Calculated properties

ordered In0.2Ga0.8As0.2Sb0.8 (R3m), +0.5% isotropic strain within the (11-20) plane / PBE / atomic volume: 30.2 A^3/atom
Ba3Ti2PbO9 (Cmmm) / MACE-MPA-0 (machine-learned potential) / atomic volume: 14.2 A^3/atom
rhombohedral Sb2Se3 (R-3m) / PBE+D3(BJ) / atomic volume: 26.3 A^3/atom; vs experiment: Sb2Se3 (Pnma): volume = 27.09 Å³/atom (diffraction)
Re2AgIn (P4/mmm) / PBE / atomic volume: 16.9 A^3/atom
VNbO4 (Cmmm) / WC / atomic volume: 10.8 A^3/atom
wurtzite GaN (P63mc), +0.8% biaxial strain in the (11-20) plane / Stillinger-Weber (force field) / atomic volume: 11.6 A^3/atom; vs experiment: unstrained GaN (P63mc): volume = 11.52 Å³/atom (diffraction)
Fe5Co4Ni (Cmmm), +2.4% isotropic strain within the (001) plane / PET-OMat-S (machine-learned potential) / atomic volume: 11.6 A^3/atom
thallium lead triiodide (Pm-3m), P = 2 GPa / PBE / atomic volume: 45.6 A^3/atom; vs experiment: TlPbI3 (Cmcm) at ambient pressure: volume = 40.81 Å³/atom (diffraction)
B82 Ni2In / MACE-MPA-0 (machine-learned potential) / atomic volume: 14.1 A^3/atom; vs experiment: volume = 13.56 Å³/atom (diffraction)
AuGaAl (F-43m), +1.5% isotropic strain within the (001) plane / WC / atomic volume: 18.8 A^3/atom
B27 iron monoboride / PBEsol / atomic volume: 8.0 A^3/atom; vs experiment: volume = 8.23 Å³/atom (300 K, diffraction)
In3V3N8 (Pm), +1.2% isotropic strain within the (001) plane / PET-OMAD-S (machine-learned potential) / atomic volume: 14.6 A^3/atom
TlBiMo2O6 (Pmm2), -3% biaxial strain in the (100) plane / r²SCAN+rVV10 / atomic volume: 12.6 A^3/atom
TiNbMo2N4 (Cm), at 4.5 GPa / r²SCAN / atomic volume: 10.0 A^3/atom
ordered SrHf0.5Ti0.5O3 (Fm-3m), -2% isotropic strain within the (001) plane / PBEsol / atomic volume: 12.4 A^3/atom
BaMg2Bi2 (P-3m1), +1.2% uniaxial strain along [0001] / PET-OMat-S (machine-learned potential) / atomic volume: 35.4 A^3/atom; vs experiment: unstrained BaMg2Bi2 (P-3m1): volume = 33.63 Å³/atom (diffraction)